OsIrSiP7(1 1 -1) (P21) by r2SCAN meta-GGA (remark: may be polar) -> E_surf 1.58 J/m2
Ba2PbTiO6 (Cm) by G0W0@r2SCAN (with r2SCAN's spin-orbit coupling added) -> calculated lowest direct energy gap at the G0W0 level including spin–orbit interaction 2.50 eV, calculated G0W0+SOC direct–fundamental gap difference 0.00 eV
SeO2 (P21) by r2SCAN+rVV10 -> elastic shear modulus 14 GPa, elastic modulus 34 GPa
Ba2PdH4 (P1), neutral barium vacancy, Ba-rich conditions by r2SCAN+rVV10 -> ΔE_f 3.28 eV
KBi2 (P21/m) by r2SCAN+rVV10, from the elastic constants -> v_L (polycrystal) 2.01 km/s, shear-wave speed in the polycrystal 1.00 km/s, θ_D from the elastic constants C_ij 98 K; vs measured: KBi2 (Fd-3m): Debye temperature = 123.4 K (single crystal, calorimetric, low-temperature specific heat)
Ti2CBi (Pmmn), spin-paired calculation by r2SCAN+rVV10 -> atomic volume 17.6 Å^3/atom
AgHgAl(10-11) (P-3m1) by r2SCAN meta-GGA -> E_surf 0.50 J/m2
ZnNb5S12 (P2/c) by optB88-vdW -> atomic volume 19.9 Å^3/atom
ZnAl2O4 spinel (Fd-3m) by a fit to the RPA's screening (on r2SCAN's bands) -> range-separation parameter μ 1.49 Å⁻¹
Ni12Pt12B (Fmmm) by r2SCAN meta-GGA -> calculated density 15.61 g/cm3, decomposition energy (negative if stable) 32 meV per atom, cohesion energy 5.33 eV atom⁻¹, Fermi-level density of states 0.86 per eV per atom
LiBiO2(OH)2 (Pm) by HSE06 hybrid DFT -> calculated minimum vertical gap between the valence and conduction bands 2.64 eV
Sr2AlSbO6 (Fm-3m) by HSE06 hybrid DFT -> calculated E_g 4.23 eV